Calculated properties

[DFT (r2SCAN)] rhombohedral Ag1 Au2 Ba4 Bi1 [R3m], R3m order with 50% unlike pairs: crystallographic density D_x = 7.537 g/cm^3, average nearest-neighbor distance ⟨d_NN⟩ = 3.461 Å
[DFT (r2SCAN)] anatase hafnia: crystallographic density D_x = 8.430 g/cm^3, average nearest-neighbor distance ⟨d_NN⟩ = 2.051 Å, lattice parameter a = 3.979 Å, unit-cell edge length c = 10.47 Å, minimum distance from Hf to any other atom = 2.051 Å [measured: HfO2 (phase not stated): density 10.108 g/cm³ (X-ray diffraction)]
[DFT (r2SCAN)] tetragonal B4 Cr1 Mn1 Nb4 [P4/m]: crystallographic density D_x = 7.661 g/cm^3, average nearest-neighbor distance ⟨d_NN⟩ = 2.169 Å, lattice parameter a = 5.893 Å, unit-cell edge length c = 3.257 Å, mean distance d_avg of the 12 nearest atoms from the Mn site = 2.601 Å
[DFT (r2SCAN)] tetragonal Mg1 Zn1 Zr1 [P4/nmm]: crystallographic density D_x = 5.134 g/cm^3, average nearest-neighbor distance ⟨d_NN⟩ = 2.856 Å, lattice parameter a = 3.121 Å, unit-cell edge length c = 12.01 Å, mean distance d_avg of the 12 nearest atoms from the Zn site = 2.959 Å
[DFT (r2SCAN)] Cs2TcF6 [P-3m1]: crystallographic density D_x = 4.749 g/cm^3, average nearest-neighbor distance ⟨d_NN⟩ = 2.207 Å, lattice parameter a = 6.241 Å, unit-cell edge length c = 4.952 Å, mean distance d_avg of the 12 nearest atoms from the Cs site = 3.161 Å [measured: a = 6.24, c = 4.98 Å (200 K, diffraction)]
[DFT (PBEsol)] tetragonal Al1 Lu1 Se4 Zn1 [I-4], at 4 GPa: crystallographic density D_x = 6.471 g/cm^3, average nearest-neighbor distance ⟨d_NN⟩ = 2.442 Å, minimum first-shell distance around Se = 2.382 Å, longest Se–X distance (X = first-shell neighbor) = 2.806 Å, ΔV/V_0 = -18.98 %
[DFT (r2SCAN)] SrIrRhO6 [P-31m]: crystallographic density D_x = 6.373 g/cm^3, average nearest-neighbor distance ⟨d_NN⟩ = 2.014 Å, lattice parameter a = 5.260 Å, unit-cell edge length c = 10.41 Å
[hybrid DFT (HSE06)] rhombohedral Br1 Cl1 Cs1 Li1 O8 [R3m]: crystallographic density D_x = 3.191 g/cm^3, average nearest-neighbor distance ⟨d_NN⟩ = 1.689 Å, lattice parameter a = 5.648 Å, unit-cell edge length c = 21.65 Å, mean distance d_avg of the 6 nearest atoms from the Li site = 2.589 Å